Ta2O5 (010) [Cmmm], 19.7 Å thick film | GGA-PBEsol | E_vac − E_VBM: 5.67 eV
MoSe2, 2D slab | GGA-PBEsol | E_vac − E_VBM: 5.38 eV
r-BN [R3m], sheet, 2 layers | r²SCAN (remark: doubtful) | E_vac − E_VBM: 6.11 eV
Mo2S3Se, 2D slab | GGA-PBEsol | E_vac − E_VBM: 5.76 eV
YAl2N3 [P-3m1], (10-10) surface, 13.4 Å film | GGA-PBEsol | E_vac − E_VBM: 2.25 eV
GaInN2 (11-20) [P3m1], 10.1 Å thick film | HSE06@PBE | E_vac − E_VBM: 6.09 eV
PtTiSe2Te2 [Cm], 2D slab, number of layers: 2 | r2SCAN+D3(BJ) (remark: doubtful) | E_vac − E_VBM: 4.91 eV
SnZrS4 [P2/m], 2D slab, number of layers: 2 | HSEsol | E_vac − E_VBM: 7.21 eV
As2Se3 [C2/m], 2D slab, number of layers: 4 | PBE+D3(BJ) | E_vac − E_VBM: 5.09 eV
TiTaO4 (010) [Cmmm], 3.4 Å thick film | GGA-PBE | E_vac − E_VBM: 5.56 eV
monoclinic HfO2 (010) [P21/c], 5.2 Å thick film | r²SCAN | E_vac − E_VBM: 4.06 eV
YAlO3 (11-20) [P3m1], 9.9 Å thick film | GGA-PBEsol | E_vac − E_VBM: 5.95 eV
CuPt-ordered AlInP2 (11-20) [R3m], 6.1 Å thick film | GGA-PBEsol | E_vac − E_VBM: 5.48 eV
Cd2PI (11-20) [P3m1], 4.3 Å thick film | GGA-PBE | E_vac − E_VBM: 5.55 eV
Tl3Cl2I (11-20) [P-6m2], 9.2 Å thick film | GGA-PBEsol | E_vac − E_VBM: 5.36 eV
chalcopyrite CuInSe2 [I-42d], (110) surface, 4.1 Å film | r²SCAN | E_vac − E_VBM: 5.50 eV; vs measured: CuInSe2 (I-42d): ionisation energy = 5.65 eV (single crystal, (011) face, photoelectron spectroscopy)